DFT results

| crystal | symmetry | system | measured | method | result |
|---|---|---|---|---|---|
| Cu2WTe4 | I-42m | temperature: 300 | - | r2SCAN+rVV10 | lattice thermal conductivity along [001] at 300 K obtained by solving the BTE with r2SCAN force constants 1.34 W m⁻¹ K⁻¹ |
| CeHf7O16 | C2 | temperature: 300 | - | r2SCAN meta-GGA | lattice thermal conductivity along [001] at 300 K obtained by solving the BTE with r2SCAN force constants 7.00 W m⁻¹ K⁻¹ |
| orthorhombic ZnGeN2 | - | temperature: 300 | - | r2SCAN meta-GGA | lattice thermal conductivity along [001] at 300 K obtained by solving the BTE with r2SCAN force constants 66.70 W m⁻¹ K⁻¹ |
| VO(PO4) | Imm2 | temperature: 300 | - | r2SCAN meta-GGA | lattice thermal conductivity along [001] at 300 K obtained by solving the BTE with r2SCAN force constants 1.58 W m⁻¹ K⁻¹ |
| wurtzite InAs | P63mc | temperature: 300, grain: 50 | InAs (P63mc): thermal conductivity = 14 W/(m K) (nanostructure, 70 nm, along c, 295 K, 3-omega on suspended single nanowires) | r2SCAN+rVV10 | lattice thermal conductivity along [001] at 300 K obtained by solving the BTE with r2SCAN force constants 25.26 W m⁻¹ K⁻¹; κ_lat of a polycrystal with 50 nm grains normalised to the single-crystal value (vdW-corrected r2SCAN, T = 300 K) 23 % |
| Ca2SeS | R-3m | temperature: 300 | - | r2SCAN meta-GGA | lattice thermal conductivity along [001] at 300 K obtained by solving the BTE with r2SCAN force constants 9.56 W m⁻¹ K⁻¹ |
| BeSnP2 | P-4m2 | temperature: 300 | - | r2SCAN meta-GGA | lattice thermal conductivity along [001] at 300 K obtained by solving the BTE with r2SCAN force constants 29.75 W m⁻¹ K⁻¹; r2SCAN gain in phonon thermal conductivity at 300 K with all elements monoisotopic 19.0 % |
| Zn3Si2O7 | P21 | temperature: 300 | - | r2SCAN meta-GGA | lattice thermal conductivity along [001] at 300 K obtained by solving the BTE with r2SCAN force constants 5.74 W m⁻¹ K⁻¹ |